Calculated properties

compound & space group & case & theory & result & measured \\
\hline
LiAsBr$_{4}$ & C2/m, no. 12 & - & PBEsol+D3 & arithmetic mean of the Voigt and Reuss shear moduli 14.01 GPa; Hill Young's modulus E$_{H}$ 35.36 GPa; ν$_{VRH}$ 0.262 & - \\
SnGe & F-43m & - & PET-MAD-S 1.6 (machine-learned potential) & arithmetic mean of the Voigt and Reuss shear moduli 20.36 GPa; Hill Young's modulus E$_{H}$ 53.69 GPa; C11 67.44 GPa; C12 40.26 GPa; C44 26.70 GPa & - \\
BSbO4 & I41/amd & - & SevenNet-0 (machine-learned potential) & arithmetic mean of the Voigt and Reuss shear moduli 112.7 GPa; Hill Young's modulus E$_{H}$ 284.3 GPa; C11 370.4 GPa; C12 20.90 GPa; C13 145.4 GPa; C33 503.4 GPa & - \\
ZnHgTe$_{2}$ & R3m, no. 160 & - & Stillinger-Weber (force field) & arithmetic mean of the Voigt and Reuss shear moduli 17.08 GPa; Hill Young's modulus E$_{H}$ 45.81 GPa; C11 78.08 GPa; C12 38.25 GPa; C13 32.88 GPa; C33 69.32 GPa & - \\
beta-mercuric sulfide & F-43m, no. 216 & fixed CdS cell & GGA-PBE & arithmetic mean of the Voigt and Reuss shear moduli 13.26 GPa; Hill Young's modulus E$_{H}$ 37.16 GPa; C11 71.55 GPa; C12 58.47 GPa; C44 21.20 GPa; ν$_{VRH}$ 0.401 & unstrained HgS (cubic, F-43m): C44 = 26.4 GPa; unstrained HgS (β, F-43m): C11 = 81.3 GPa (300 K), C12 = 62.2 GPa (300 K) \\
wurtzite indium(III) arsenide & - & fixed InP cell & MACE-MPA-0 (machine-learned potential) & arithmetic mean of the Voigt and Reuss shear moduli 19.59 GPa; Hill Young's modulus E$_{H}$ 54.43 GPa; C11 108.4 GPa; C12 78.59 GPa; C13 56.31 GPa; C33 140.0 GPa & unstrained InAs (F-43m): shear modulus = 29.5 GPa (isotropic average of measured elastic constants), Young's modulus = 74 GPa \\
PbSe (lead(II) selenide) & Fm-3m, no. 225 & fixed PbS cell & LDA & arithmetic mean of the Voigt and Reuss shear moduli 39.48 GPa; Hill Young's modulus E$_{H}$ 103.6 GPa; C11 238.8 GPa; C12 18.66 GPa; C44 16.51 GPa; ν$_{VRH}$ 0.312 & unstrained PbSe (Fm-3m): shear modulus = 25.3 GPa (300 K, from measured sound speeds, ultrasonic pulse-echo), Young's modulus = 64.8 GPa, Poisson's ratio = 0.27 (polycrystal); unstrained PbSe (cubic, Fm-3m): C12 = 19 GPa; unstrained PbSe (rock salt, Fm-3m): C11 = 123.7 GPa (298 K), C44 = 16.42 GPa (195.8 K) \\
AlGaInAs$_{3}$ & Cm, no. 8 & ordered, space group Cm, 57% unlike pairs & PET-OMAD-S (machine-learned potential) & arithmetic mean of the Voigt and Reuss shear moduli 30.41 GPa; Hill Young's modulus E$_{H}$ 78.12 GPa; highest Gamma-point phonon wavenumber of the calculated cell 347.4 cm^-1; energy per atom referenced to the Cm-ordered phase with 71% unlike pairs -0.346 meV per atom; ν$_{VRH}$ 0.284; Vickers hardness H$_{V}$ from an empirical formula 4.592 GPa & - \\
Sc$_{2}$Pb$_{3}$O$_{5}$F$_{2}$ & I4/mmm, no. 139 & - & SevenNet-l3i5 (machine-learned potential) & arithmetic mean of the Voigt and Reuss shear moduli 28.93 GPa; Hill Young's modulus E$_{H}$ 76.84 GPa; C11 167.5 GPa; C12 62.04 GPa; C13 41.72 GPa; C33 86.89 GPa & - \\
InGa2Al2Sb5 & R3m & - & PET-OMat-S (machine-learned potential) & arithmetic mean of the Voigt and Reuss shear moduli 24.56 GPa; Hill Young's modulus E$_{H}$ 61.85 GPa; C11 78.52 GPa; C12 26.40 GPa; C13 21.83 GPa; C33 87.94 GPa & - \\
W$_{2}$CsN$_{6}$ & Fd-3m, no. 227 & - & PET-MAD-S 1.6 (machine-learned potential) & arithmetic mean of the Voigt and Reuss shear moduli 18.46 GPa; Hill Young's modulus E$_{H}$ 52.05 GPa; C11 110.2 GPa; C12 88.83 GPa; C44 26.66 GPa & - \\
In$_{2}$Ga$_{3}$As$_{3}$Bi$_{2}$ & R3m, no. 160 & - & PET-OMat-S (machine-learned potential) & arithmetic mean of the Voigt and Reuss shear moduli 11.03 GPa; Hill Young's modulus E$_{H}$ 30.23 GPa; C11 48.49 GPa; C12 24.98 GPa; C13 37.34 GPa; C33 73.53 GPa & - \\
SnTi$_{2}$O$_{6}$ & C222, no. 21 & - & rigid-ion Morse (force field) & arithmetic mean of the Voigt and Reuss shear moduli 12.91 GPa; Hill Young's modulus E$_{H}$ 36.82 GPa & - \\
Sc3BSn & Pm-3m & on the lattice of Sc3BPb & GGA-PBEsol & arithmetic mean of the Voigt and Reuss shear moduli 70.67 GPa; Hill Young's modulus E$_{H}$ 165.2 GPa; C11 198.4 GPa; C12 25.67 GPa; C44 61.78 GPa; ν$_{VRH}$ 0.169 & - \\
FeAl$_{3}$Co$_{4}$ & P4/mmm, no. 123 & - & EAM (force field) & arithmetic mean of the Voigt and Reuss shear moduli 47.47 GPa; Hill Young's modulus E$_{H}$ 126.4 GPa; C11 143.8 GPa; C12 107.9 GPa; C13 113.8 GPa; C33 173.1 GPa & - \\
ZnFeCs$_{6}$Cl$_{10}$ & I-42m, no. 121 & - & PET-OMat-S (machine-learned potential) & arithmetic mean of the Voigt and Reuss shear moduli 5.57 GPa; Hill Young's modulus E$_{H}$ 14.28 GPa; C11 15.01 GPa; C12 7.41 GPa; C13 9.03 GPa; C33 18.02 GPa & - \\